DFT results

crystal, symmetry, system, functional, atomic volume [A^3/atom], observed
orthorhombic AgGaTeS, "Pna2₁, no. 33", -, DFT (r2SCAN), 25.9, -
Ca2Pt3O8, R-3m, -, DFT (r2SCAN), 13.2, volume = 13.13 Å³/atom (diffraction)
tetragonal MoGeSi, "I4mm, no. 107", -, DFT (r2SCAN), 14.2, -
monoclinic gallium(II) sulfide, "C2/m, no. 12", -, HSE06+D3, 21.2, GaS (P63/mmc): volume = 21.57 Å³/atom (diffraction)
monoclinic Si₃C₁₃, "P2, no. 3", -, r²SCAN+rVV10, 8.8, -
tetragonal HfTi₄Ta₄W, "P4/m, no. 83", non-spin-polarized, DFT (r2SCAN), 17.9, -
orthorhombic ruthenium(III) iodide, "Pmmn, no. 59", -, r²SCAN+rVV10, 33.1, -
monoclinic BaLaThCu₂AuBi₄, "Cc, no. 9", -, DFT (r2SCAN), 27.2, -
tetragonal Rb₂CdZn₂Sn₂Sb₆, "I-42m, no. 121", -, DFT (r2SCAN), 31.2, -
monoclinic Cd₂AsP, "P2₁/c, no. 14", -, hybrid DFT (HSE06), 22.8, -
triclinic Nb₁₂SnGe₃, "P-1, no. 2", -, DFT (r2SCAN), 18.0, -
orthorhombic MgNb₂O₄, "Pnnm, no. 58", -, r²SCAN+U, 11.2, -